DFT results

## BaSrCa2P2O (I4mm), ε = +1% along [001], all other strain components zero
TM results
energy relative to the unstrained structure: 0.621 meV/atom
σ (uniaxial, tension positive): 0.985 GPa

## ZrSe2 (R-3m)
rVV10 results
volume per atom: 26.3 A^3/atom

## ε1-Cu3Ge, (010) biaxial strain, ε = +3%
MS1 results
DOS within ~0.2 eV of E_F: 0.275 states/eV per atom

## BaPdSiGe2 (I4mm)
DFT-r2SCAN results
E_form: -0.55 eV/atom

## HfSn2 (Cmcm), -1.5% biaxial strain in the (001) plane
DFT-r2SCAN results
lowest optical phonon frequency at Γ (imaginary shown as negative): 61.54 cm^-1

## Sr4Br7Cl (Pm)
DFT (LDA) results
E_form: -2.65 eV/atom

## RuRh2In (Fm-3m)
DFT-HSE06 results
lowest optical phonon frequency at Γ (imaginary shown as negative): 157.9 cm^-1

## MgZn3Se4 (P-43m)
PET-OMat-S (machine-learned potential) results
volume per atom: 24.4 A^3/atom

## Co2C (Pnnm), -1.5% biaxial strain in the (001) plane
MS-B86bl results
volume per atom: 8.7 A^3/atom
experimental value: unstrained Co2C (Pnnm): volume = 9.38 Å³/atom (diffraction)

## GaAsTe2 (R-3m)
WC results
E_form: -0.09 eV/atom

## Cd3Pt4Cu (I4/mmm)
BEEF-vdW results
DOS within ~0.2 eV of E_F: 0.321 states/eV per atom

## NaGaSnO4 (I-4)
DD-r2SCANH results
calculated energy band gap: 5.82 eV

## TaPt8 (I4/mmm), [100] axis strained uniaxially by +1.6%
DFT-PBEsol results
lowest optical phonon frequency at Γ (imaginary shown as negative): 84.41 cm^-1

## Al4NP2Sb (P3m1)
PET-OMat-S (machine-learned potential) results
E_form: -0.38 eV/atom

## Ru2Rh (P-6m2)
DFT-r2SCAN results
E_form: 0.01 eV/atom

## CdV4GaC2 (P-6m2)
DFT-r2SCAN results
D_calc: 6.828 g/cc
average nearest-neighbour interatomic distance: 2.208 Å
length of lattice vector a: 2.944 Å
c lattice constant: 13.28 Å
average Cd-site bond length (12 nearest neighbors): 2.945 Å

## Na2GeN2 (I4/mmm), (100) biaxial strain, ε = -0.75%
HSEsol results
lowest optical phonon frequency at Γ (imaginary shown as negative): 89.43 cm^-1

## MgZn6Se7 (R3m)
DFT-r2SCAN results
remark: without LO-TO splitting
highest Γ-point phonon frequency: 332 cm^-1

## ScSi2TaO8 (I-4m2)
HSE06+BSE results
E_b (lowest direct exciton): 0.811 eV
lowest bright exciton energy: 4.811 eV
n at 589 nm including e–h interaction: 2.102

## LaCo2SbAs (Fmm2)
DFT (LDA) results
DOS within ~0.4 eV of E_F: 0.813 states/eV per atom
spin polarization near E_F: -26.60 %
maximum site-projected spin moment: 0.780 Bohr magnetons

## GaAlNAs (P-4m2), lattice parameters set to GaAlNP values
DFT-HSE06 results
remark: without LO-TO splitting
highest Γ-point phonon frequency: 606 cm^-1

## Na2ZnSnCl6 (R3)
DFT (LDA) results
electron effective mass: 0.73 m₀

## BaZnGa (P4/nmm)
DFT-r2SCAN results
elastic modulus C44: 14.66 GPa
directionally averaged bare plasma frequency: 3.630 eV
ω_p (basal plane): 4.384 eV
Drude plasma frequency for light polarized along c: 1.046 eV
directionally averaged resistivity–mean free path product: 19.08 10⁻¹⁶ Ω m²
ρ_0λ within the basal plane: 13.11 10⁻¹⁶ Ω m²

## Nb2Ru3Sn2 (R3m)
GW (G₀W₀@HSE06) results
calculated min. direct gap: 1.051 eV

## RbAu3Si (R3m), (11-20) biaxial strain, ε = +0.5%
DFT-HSE06 results
lowest optical phonon frequency at Γ (imaginary shown as negative): 43.13 cm^-1

## Ni3Si (Pm-3m), -1% uniaxial strain along [110]
HSE03 results
calculated energy band gap: 0.00 eV
experimental value: unstrained Ni3Si (Pm-3m): band gap = 0 eV (metallic, no gap)

## BaV2PdO8 (P-3), -1% biaxial strain in the (11-20) plane
DFT-r2SCAN results
volume per atom: 14.0 A^3/atom

## Sc2MgO4 (R3m)
rigid-ion Morse (force field) results
volume per atom: 12.5 A^3/atom

## NbGe2 (I4/mmm)
RPA@r2SCAN results
E_form: -0.28 eV/atom
experimental value: NbGe2 (hexagonal, P6222): formation enthalpy = -87.1 kJ/mol (298 K, derived from disproportionation temperature and thermodynamic data)

## Ta3In (Cmmm)
SCAN+rVV10 results
E_form: 0.05 eV/atom

## MgHfIrAl (F-43m)
rSCAN results
E_form: -0.70 eV/atom

## MoWO6 (P-1)
DFT-HSE06 results
E_form: -1.99 eV/atom